DFT results

Formula	Space group	System	Functional	Remark	Result	expt.
CaRb2H4	-	(001) slab, thickness: approx. 15 Å	DFT (PBEsol)	-	conduction band minimum below the vacuum level 1.01 eV	-
PbBaS2	R-3m, No. 166	(11-20) surface, 6.5-Å-thick slab	DFT (PBEsol)	-	IP 3.60 eV	-
PdPtSi	I-4m2, No. 119	neutral vacancy on the Si sublattice (VSi), supercell of 24 atoms	DFT (PBEsol)	-	average outward relaxation of the first-neighbor shell around the defect -0.035 Å; largest displacement of a host atom 0.080 Å	-
GeBi4Te7	P-3m1, No. 164	neutral interstitial Ge (Ge_i), supercell of 36 atoms	rev-vdW-DF2	-	total spin moment per cell 0.049 Bohr magnetons; maximum site-projected spin moment 0.003 Bohr magnetons	-
SnOS	P213	Sc substituting for Sn, 1 in 8	DFT (PBEsol)	-	energy of substitution -3.55 eV	-
Ag3O4	P21/c	(010) surface, 4.6 Å film	DFT (PBEsol)	-	average nearest-neighbor distance ⟨d_NN⟩ 1.986 Å; slab thickness between the outermost nuclei 3.044 Å; shortest interatomic distance 1.973 Å	-
magnesium tin nitride (MgSnN2)	P3m1, No. 156	-	PET-OMAD-S (machine-learned potential)	-	elastic constant C44 49.75 GPa; isotropic Poisson ratio (VRH) 0.290; v_L (polycrystal) 6.311 km s⁻¹; polycrystalline shear wave velocity 3.431 km s⁻¹; elastic Debye temperature θ_D 472.4 K	-
rhombohedral Bi2Se3	R-3m	sheet, 1 layer	PBEsol+D3	-	theoretical direct band gap 1.273 eV	Bi2Se3 (tetradymite-type layered, R-3m): optical gap = 0.63 eV (few layers, film, 3 layers, optical absorption)
Sb4S3Te3	-	neutral vacancy on the Sb sublattice (VSb) (next to 1 S and 5 Te) in a sheet, 20-atom supercell, elemental reference states	PET-OMat-S (machine-learned potential)	-	ΔE_f 1.00 eV	-
HfSnO4	I41md, No. 109	(110) surface, 9.7-Å-thick slab	revTPSS	-	conduction band minimum below the vacuum level 5.22 eV	-
Mo4S6SeTe	P3m1	Cl substituting for S (site 5 of 6), 1 in 18	vdW-DF-cx	doubtful: it includes the strain energy of another functional's geometry	energy of substitution 1.17 eV	-
Mg3ZnSe4	R-3m	neutral Mg vacancy (site 1 of 2), 32-atom cell, from the pure elements	PET-OMat-S (machine-learned potential)	-	ΔE_f 3.65 eV	-